trigonal Cd₂PbAs₂ (#164) by r²SCAN+rVV10 => atomic volume 25 Å3/atom
BaAg2SiS4 (I222) by r²SCAN+rVV10 => atomic volume 23 Å3/atom
tetragonal V₃Si₂ (#127) by DFT-PBEsol => atomic volume 13 Å3/atom
monoclinic SrBON (#14) by DFT-r2SCAN => atomic volume 13 Å3/atom [measured: volume = 12.76 Å³/atom (diffraction)]
rhombohedral KSnSb (#166) by r²SCAN+rVV10 => atomic volume 36 Å3/atom [measured: KSnSb (P63mc): volume = 35.89 Å³/atom (diffraction)]
orthorhombic silver aluminum telluride (AgAlTe₂) (#26) by DFT-r2SCAN => atomic volume 31 Å3/atom [measured: AgAlTe2 (I-42d): volume = 29.31 Å³/atom (diffraction)]
orthorhombic Rb₂RhH₇ (#42) by DFT-r2SCAN => atomic volume 17 Å3/atom
cubic zinc indium selenide (ZnIn₂Se₄) (#227) by r²SCAN+rVV10 => atomic volume 25 Å3/atom [measured: ZnIn2Se4 (I-4): volume = 26.60 Å³/atom (diffraction)]